DFT results

crystal; space group; case; method; remark; highest optical phonon frequency at Γ [cm⁻¹]; measured
GaHg2AgTe4; No. 121; biaxially strained by -2.4% in the (001) plane; GGA-PBEsol; without LO-TO splitting; 196; -
AlB3P2Sb2; No. 35; -; LDA; without LO-TO splitting; 634; -
AgZnPd4Ca4; No. 12; -; r²SCAN; without LO-TO splitting; 222; -
α-quartz SiO2; -; under uniaxial strain of +1.5% in the [0001] direction; GGA-PBEsol; without LO-TO splitting; 1138; unstrained SiO2 (P3221): highest zone-centre phonon 1157 cm⁻¹ (1.5 K, infrared reflectivity fit)
Pt2TiSe3Te3; No. 156; -; rVV10; without LO-TO splitting; 254; -
SnHf2S6; No. 164; pressure: 0.5 GPa; PET-MAD-S 1.6+D3(BJ) (machine-learned potential); without LO-TO splitting; 371; -
HgPb3Se4; No. 123; -; r²SCAN; without LO-TO splitting; 158; -
Lu3TlC; Pm-3m; on the lattice of La3TlC; rev-vdW-DF2; without LO-TO splitting; 226; -
Ba4AsI5; No. 12; keeping the Pb4AsI5 lattice; PET-OMat-S (machine-learned potential); without LO-TO splitting; 156; -
CuCeOS; No. 129; -; MACE-MPA-0 (machine-learned potential); without LO-TO splitting; 381; -
SnCdK2S4; No. 5; under uniaxial strain of +1.6% in the [010] direction; GGA-PBEsol; without LO-TO splitting; 345; -
AlB4N5; No. 119; -; r²SCAN; without LO-TO splitting; 1213; -
NiAuO2; No. 194; -; MACE-MPA-0 (machine-learned potential); without LO-TO splitting; 501; -
Pb5C2Ge2Sn; No. 160; -; PET-MAD-S 1.6 (machine-learned potential); without LO-TO splitting; 468; -
LaAuTe; P4/nmm; -; GGA-PBEsol; without LO-TO splitting; 136; -
Sr4As2BrI; No. 166; -; r²SCAN; without LO-TO splitting; 187; -
Cd2Hg2ZnSe5; R3m; +2.4% biaxial strain in the (10-10) plane; BEEF-vdW; without LO-TO splitting; 191; -
AgPtTi; No. 107; -; HSE; without LO-TO splitting; 245; -
Bi2S2Se; No. 166; under uniaxial strain of -0.8% in the [1-100] direction; PET-OMat-S+D3(BJ) (machine-learned potential); without LO-TO splitting; 260; -
Al4Ga2P3As3; No. 156; -; GFN1-xTB (tight binding); without LO-TO splitting; 425; -
IrV; No. 221; -; HSEsol; without LO-TO splitting; 200; -
Al2Pt5La; No. 139; -; PET-OMat-S (machine-learned potential); without LO-TO splitting; 331; -
CaMgRh2N2; Fmmm; -; SevenNet-l3i5 (machine-learned potential); without LO-TO splitting; 868; -
AlGa2InSb4; No. 111; (001) plane strained biaxially by +2%, remaining dimensions unchanged; SevenNet-l3i5 (machine-learned potential); without LO-TO splitting; 242; -